First-principles data

According to GGA-PBEsol, zinc blende BeSe [No. 216] (biaxial ε_∥ = -0.5%, (001) plane) has an average electronic part of the relative permittivity of 6.129, a static refractive index n(0) averaged over directions of 2.476 and a refractive index difference n_e − n_o of 0.008. Measurements on unstrained BeSe (F-43m) find an electronic permittivity of 6.1.

According to r2SCAN+D4, MgCd4S2Se3 [No. 160] (remark: doubtful) has an average electronic part of the relative permittivity of 5.662 and a static refractive index n(0) averaged over directions of 2.379.

According to r2SCAN+D3(BJ)-ATM, Al5P2As3 [No. 119] (+2% biaxial (110) strain at constant perpendicular cell length) has an average electronic part of the relative permittivity of 7.973 and a static refractive index n(0) averaged over directions of 2.824.

At the GGA-PBEsol level, Cs3KGaI5 [No. 1] shows an average electronic part of the relative permittivity of 3.365 and a static refractive index n(0) averaged over directions of 1.834.

According to AM05, K2NiF4-type Ba2SnO4 (uniaxial strain ε = +2% along [110]) has an average electronic part of the relative permittivity of 4.271 and a static refractive index n(0) averaged over directions of 2.067.

According to DFT-LDA, MgCd3Se3S [No. 160] (remark: doubtful) has an average electronic part of the relative permittivity of 6.668 and a static refractive index n(0) averaged over directions of 2.582.

According to r2SCAN+D3(BJ)-ATM, SnC [P3m1] (+2.4% biaxial strain in the (0001) plane) (remark: doubtful) has an average electronic part of the relative permittivity of 10.05 and a static refractive index n(0) averaged over directions of 3.170.

According to r2SCAN meta-GGA, Zn4HfSn3O12 [No. 2] has an average electronic part of the relative permittivity of 4.464 and a static refractive index n(0) averaged over directions of 2.113.

At the GGA-PBEsol level, B3PAsSb [No. 8] (remark: doubtful) shows an average electronic part of the relative permittivity of 10.56, an orientation-averaged phonon thermal conductivity at 300 K of 149.3 W/m·K, a Tr(κ_L)/3 at 300 K with zero isotopic mass variance of 171.1 W/m·K and a static refractive index n(0) averaged over directions of 3.250.

According to GGA-PBEsol, MgZn4S3Te2 [No. 44] (uniaxial strain ε = +2% along [100]) (remark: doubtful) has an average electronic part of the relative permittivity of 6.870 and a static refractive index n(0) averaged over directions of 2.621.

At the r2SCAN+D3(BJ)-ATM level, Ca4PBiCl2 [P2/m] (remark: doubtful) shows an average electronic part of the relative permittivity of 5.864 and a static refractive index n(0) averaged over directions of 2.422.

According to r2SCAN+D4, NiAs-type MgS has an average electronic part of the relative permittivity of 4.937, a static refractive index n(0) averaged over directions of 2.222 and a refractive index difference n_e − n_o of 0.004. When MgS (Fm-3m) is measured, the refractive index is 2.271 (at 589 nm, 298 K). When MgS (rock salt, Fm-3m) is measured, the electronic permittivity is 5.1.

At the r2SCAN meta-GGA level, InGa3Al2P4As2 [No. 8] shows an average electronic part of the relative permittivity of 9.273 and a static refractive index n(0) averaged over directions of 3.045.

According to GGA-PBEsol, SrHfIrAl [F-43m] (remark: doubtful) has an average electronic part of the relative permittivity of 26.34 and a static refractive index n(0) averaged over directions of 5.133.

At the GGA-PBEsol level, Cd3Hg2Zn3S8 [P3m1] (remark: doubtful) shows an average electronic part of the relative permittivity of 7.415 and a static refractive index n(0) averaged over directions of 2.723.

According to r2SCAN meta-GGA, SiC3N4 [No. 6] has an average electronic part of the relative permittivity of 5.357 and a static refractive index n(0) averaged over directions of 2.315.

At the GGA-PBEsol level, Bi4O7 [P-1] (-2% biaxial strain in the (001) plane) (remark: doubtful) shows an average electronic part of the relative permittivity of 7.177 and a static refractive index n(0) averaged over directions of 2.679.

According to DFT-LDA, Ca3PBr3 [No. 221] (uniaxial strain ε = -0.5% along [001]) (remark: doubtful) has an average electronic part of the relative permittivity of 5.528 and a static refractive index n(0) averaged over directions of 2.351.

At the N12 level, PbCd2S3 [No. 44] shows an average electronic part of the relative permittivity of 5.980 and a static refractive index n(0) averaged over directions of 2.445.

According to GGA-PBEsol, Na4Br3F [No. 221] has an average electronic part of the relative permittivity of 2.672, a static refractive index n(0) averaged over directions of 1.635 and a refractive index difference n_e − n_o of 0.000.

According to GGA-PBEsol, InAsO4 [Cmcm] has an average electronic part of the relative permittivity of 3.811, an orientation-averaged phonon thermal conductivity at 300 K of 8.896 W/m·K, a Tr(κ_L)/3 at 300 K with zero isotopic mass variance of 8.903 W/m·K and a static refractive index n(0) averaged over directions of 1.952.

At the r2SCAN+D3(BJ) level, MgCd4Te2S3 [No. 8] (remark: doubtful) shows an average electronic part of the relative permittivity of 5.897 and a static refractive index n(0) averaged over directions of 2.428.

At the GGA-PBEsol level, Rb2PdCl2FBr [No. 38] shows an average electronic part of the relative permittivity of 2.834 and a static refractive index n(0) averaged over directions of 1.683.

At the GGA-PBEsol level, BaO [F-43m] shows an average electronic part of the relative permittivity of 3.884, a static refractive index n(0) averaged over directions of 1.971 and a refractive index difference n_e − n_o of 0.000. Experiment gives BaO (Fm-3m) an electronic permittivity of 3.83 and a refractive index of 1.98 (at 589.3 nm, 293 K).